PET-OMAD-S (machine-learned potential) run on Pb4Ga4GeS12 (P-42_1c, no. 114) finished: cell volume per atom = 23 Å³ per atom; vs experimental value: volume 23.43 Å³/atom (293 K, diffraction)
hybrid DFT (HSE06) run on SrHOF (P63mc) finished: computed E_gap = 6.5 eV
DFT (PBEsol) run on Fe2Pd3Ni3 (Pmmm, no. 47), (001)-plane biaxial strain: -1% finished: E_strained − E_unstrained = 2.191 meV per atom, average in-plane stress (σ_xx + σ_yy)/2 (tensile > 0) = -2.690 GPa
DFT (LDA) run on LiNa2F4 (Fd-3m, no. 227) finished: density of states N(E) averaged over approximately E_F ± 0.4 eV = 1.676 states/eV per atom
r2SCAN+D3(BJ) run on Na2TlCl5 (I4mm, no. 107) finished: computed E_gap = 2.9 eV
GW (G₀W₀@r2SCAN) run on La3NbO7 (Cmcm) finished: computed min. direct gap = 4.689 eV
PBEsol+SOC run on BaMn2Ge2 (I4/mmm, no. 139), AFM, alternating (100) planes finished: density of states N(E) averaged over approximately E_F ± 0.4 eV = 0.665 states/eV per atom, maximum local spin moment = 2.917 Bohr magnetons, largest orbital moment magnitude on any atom = 0.007 Bohr magnetons, energy referenced to the solution from a ferromagnetic initial guess = 15.10 meV per Mn atom; vs experimental value: BaMn2Ge2 (I4/mmm): ordered moment 3.6 μB (for Mn, 2 K, neutron diffraction)
hybrid DFT (HSE06) run on Hg2ZnTe3 (I4/mmm, no. 139) (remark: without LO-TO splitting) finished: highest phonon wavenumber at q = 0 (without LO–TO splitting) = 111 cm-1
LDA+SOC run on Fe2Ni9As (P4/mmm, no. 123), at p = 5 GPa finished: computed E_gap = 0.0 eV
DFT (r2SCAN) run on Zn2STe (I-42d) finished: formation enthalpy = -0.7 eV per atom
HSE12 run on NbRuCo (P63/mmc) finished: computed E_gap = 0.0 eV
DFT (r2SCAN) run on Cd2ZnS2Se (I4mm, no. 107) finished: strong-absorption edge at α = 10 × 10⁴ cm⁻¹ = 2.636 eV, reflectivity at 589 nm = 29.57 %, real refractive index (589 nm) = 3.381, extinction coefficient k at 589 nm = 0.099, real refractive index (193 nm) = 1.544, extinction coefficient k at 193 nm = 1.998
DFT (PBEsol) run on Pd2Si (dipalladium silicide) (P6_3/mmc, no. 194), at p = 20 GPa finished: cell volume per atom = 13 Å³ per atom; vs experimental value: Pd2Si (P-62m) at ambient pressure: volume 13.94 Å³/atom (diffraction)
DFT (r2SCAN) run on FeCo4Zn5 (P4/mmm) finished: magnetic moment per atom = 0.9 μB/atom
DFT (PBEsol) run on La2FeAlO6 (C2/m) finished: magnetic moment per atom = 0.5 μB/atom
PET-OMat-S+D3(BJ) (machine-learned potential) run on C16Cl8N2 (P-1, no. 2) finished: G_H = 6.65 GPa, Young's modulus (Voigt–Reuss–Hill average) = 16.81 GPa, Poisson's ratio (Voigt–Reuss–Hill average) = 0.264
DFT (r2SCAN) run on AgSeO3 (P21/m), on the lattice of AgTeO3 finished: conduction-band effective mass = 1.89 m_e
r2SCAN+D3(BJ) run on BiSeI (P21/m), -0.5% biaxial strain in the (100) plane finished: cell length a = 6.853 Å, b lattice parameter = 4.204 Å, lattice constant c = 7.489 Å, mass density = 6.392 g/cc, average nearest-neighbour interatomic distance = 2.955 Å, shortest I–X distance (X in the first shell) = 3.245 Å; vs experimental value: unstrained BiSeI (Pnma): density 7.16 g/cm³ (298 K, X-ray)
HSE06+D3(BJ) run on Ca3Fe2O5Br2 (I4/mmm, no. 139), (001)-plane biaxial strain: -4.5% (remark: doubtful: the k-mesh, or the interpolation on it, may be too coarse) finished: computed E_gap = 0.0 eV
DFT (LDA) run on ordered Hg0.5Mg0.5Te (P3m1, no. 156) finished: conduction-band effective mass = 0.04 m_e
hybrid DFT (HSE06) run on Na6PNbS8 (P-4m2, no. 115) finished: computed min. direct gap = 3.796 eV
CHGNet 0.3.0 (machine-learned potential) run on HfAg (P4/nmm, no. 129), +0.75% shear, axes [100] and [001] finished: E_strained − E_unstrained = 0.151 meV per atom, stress in shear = 0.325 GPa
hybrid DFT (HSE06) run on Ni4InSn2Sb (I4/mmm, no. 139) (remark: doubtful: the k-mesh, or the interpolation on it, may be too coarse) finished: density of states N(E) averaged over approximately E_F ± 0.2 eV = 0.530 states/eV per atom
PBEsol+D3(BJ) run on ordered Ga0.5Al0.5P0.25As0.75 (P3m1, no. 156), -1% axial strain in the [0001] direction finished: computed E_gap = 1.1 eV